Calculated properties

Formula, Symmetry, Case, Functional, Remark, Result, measured
ScHf3C2S2, P3m1, "(11-20)-oriented surface, 6.7 Å thick", MACE-MPA-0 (machine-learned potential), -, specific surface energy 1.9 J m-2, -
berndtite (tin disulfide), P-3m1, "2D sheet, 2L", HSE06@PBE, -, calculated direct band gap 2.630 eV, "bulk SnS2 (CdI2 type, P-3m1): smallest direct gap 2.88 eV (single crystal, forbidden direct transitions, optical absorption)"
AlB2-type BaGa2, P6/mmm, -, GGA-PBEsol, -, density of states within about 0.2 eV of the Fermi energy 0.680 states/eV per atom; Fermi-surface average of v_F 2.837 10⁵ m/s, -
Ti2WCo3Ge3, Amm2, -, HSEsol, -, density of states within about 0.2 eV of the Fermi energy 0.420 states/eV per atom; spin polarization near the Fermi level 4.65 %; largest local spin magnetic moment μ_spin 1.562 μB, -
Ba3Sc2Bi4, C2/m, "(010)-oriented surface, 7.4 Å thick", GGA-PBEsol, -, mean nearest-neighbour (NN) spacing 3.016 angstrom; height difference between the highest and lowest nuclei in the film 5.190 angstrom; shortest interatomic distance d_min 2.752 angstrom, -
Nb4CrFeB4, P4/m, -, OFR2, -, net spin moment 0.2 μB per atom, -
NbFe2In, Fm-3m, "(110) surface, 4.3 Å film", r2SCAN meta-GGA, -, net spin moment 1.1 μB per atom, -
MgMn2Zn3Se6, P-62m, -, BLYP, doubtful: it includes the strain energy of another functional's geometry, ΔE_mix vs. P-62m MgMn5Se6 and P-62m MgZn5Se6 -0.566 meV/atom, -
In2GaSb3, C2/m, "Cd_{Ga} defect, 1 out of 4", HSE06 hybrid DFT, -, substitutional energy -0.1 eV, -
SiSn, Pnnm, "(100)-oriented surface, 12.0 Å layer with hydrogen surface passivation", r2SCAN meta-GGA, -, electron affinity χ 3.6 eV, -
Ta3Al, Cmcm, "(001)-oriented surface, 4.7 Å thick", HSE06 hybrid DFT, doubtful: it includes the strain energy of another functional's geometry, specific surface energy 2.5 J m-2, -
β′-molybdenum(VI) oxide, P21/c, -, DD-RSH-CAM, -, calculated largest energy gap near the Fermi level 3.168 eV; calculated highest occupied to lowest unoccupied eigenvalue gap 3.168 eV, "MoO3 (orthorhombic layer structure, Pbnm, Pnma): band gap 3.05 eV (298 K)"
Nb3Ga2C, P4132, -, GGA-PBEsol, without LO-TO splitting, ω_max(Γ) 707 cm⁻¹, -
HfZrNi12Sb2, I4/mmm, -, SevenNet-l3i5 (machine-learned potential), -, Hill shear modulus 61.16 GPa; Young's modulus E in the Hill approximation 165.9 GPa; highest zone-center phonon frequency of the computed cell 251.3 cm⁻¹; ΔE_mix vs. P4/mmm HfNi6Sb and P4/mmm ZrNi6Sb -1.187 meV/atom; ν (Hill average) 0.357; longitudinal sound velocity v_l (polycrystalline) 5.297 km/s, -
MnFe2Pd4Ni5, P4mm, "Ni_{Fe}^{×} defect (next to 4 Ni and 8 Pd), vs. pure elements, 48 atoms/cell", SevenNet-0 (machine-learned potential), -, formation energy 0.4 eV, -
Cs2IrPdO6, P-3m1, "neutral H interstitial, 30-atom cell, from the pure elements", DFT-LDA, not the ground state; doubtful: it includes the strain energy of another functional's geometry, formation energy -1.3 eV, -
delafossite silver indium oxide, R-3m, "Re_{Ag} defect, 1 out of 7", HSE06 hybrid DFT, -, calculated largest energy gap near the Fermi level 0.230 eV; calculated highest occupied to lowest unoccupied eigenvalue gap 0.230 eV; net spin magnetisation per cell 4 μB, "AgInO2 (R-3m): optical gap 2.1 eV (from a Tauc plot, at an unstated temperature, by diffuse reflectance, on a powder)"
Ba2SrPbO5, P-42m, -, GGA-PBEsol, -, formation enthalpy -2.1 eV per atom, -
ZrTiSe2Te2, P2/m, -, DFT-LDA, doubtful: it includes the strain energy of another functional's geometry, formation enthalpy -1.0 eV per atom, -
D019 WIr3, -, "Y_{W} defect, 16.7% Y substitution", r2SCAN meta-GGA, -, "unit cell dimension a 5.538 angstrom; lattice constant c 4.436 angstrom; ⟨d_NN⟩ (dopant site, 12-fold coordination) 2.818 angstrom; ΔV_atom/V_atom 1.971 %", -
Ba2TiRuO6, I4/mmm, "neutral O vacancy, 30-atom cell", HSE06 hybrid DFT, -, net spin magnetisation per cell 6 μB; largest local spin magnetic moment μ_spin 1.985 μB, -
Y3RhZn2, P4/mmm, "Co_{Rh} defect, 1 out of 4", optB88-vdW, -, density of states within about 0.4 eV of the Fermi energy 0.747 states/eV per atom; spin polarization near the Fermi level -2.52 %; net spin magnetisation per cell 0.365 μB; largest local spin magnetic moment μ_spin 0.758 μB, -
K2HOBr, P21/m, "(100)-oriented surface, 6.3 Å thick", GGA-PBEsol, -, calculated E_g 3.3 eV, -
Co4Ni5, I4/mmm, "(001) surface, 3.5 Å film", PBEsol+DMFT, -, largest persistent d-electron local moment in the paramagnet 1.579 μB; largest instantaneous d-shell moment m_inst 1.851 μB; mass enhancement factor 5.106, -
Sc6Sn2O, P-3m1, "neutral H interstitial, 27-atom cell, from the pure elements", AM05, doubtful: it includes the strain energy of another functional's geometry, formation energy -0.8 eV, -
Ni2ZrGe2, P4/nmm, -, PET-OMat-S (machine-learned potential), -, B_0 144 GPa, -
GaAl3BAs5, Imm2, "(100)-oriented surface, 7.7 Å thick", DFT-LDA, -, calculated E_g 0.5 eV, -
In6Al2P7Sb, R3m, "V_{In}^{×} defect (site 6 of 6), supercell of 48 atoms", LC-ωPBE, doubtful, calculated largest energy gap near the Fermi level 1.111 eV, -
ZrSe2, P63mc, "sheet, 4 layers", HSE06+D3, -, mean nearest-neighbour (NN) spacing 2.684 angstrom; thickness between the outermost atoms 22.42 angstrom; avg. interlayer spacing 6.429 angstrom, -
Ni3Sb, Pm-3n, "Pb_{Sb} defect, 1 out of 8", r2SCAN meta-GGA, -, substitutional energy 1.4 eV, -
TiPt2SSe5, P3m1, "Sb_{S} defect, 1 out of 4", PET-OMAD-S (machine-learned potential), doubtful: it includes the strain energy of another functional's geometry, substitutional energy 0.1 eV, -
Mo3PtSe4Te4, R3m, -, MVS, -, density of states within about 0.4 eV of the Fermi energy 0.301 states/eV per atom, -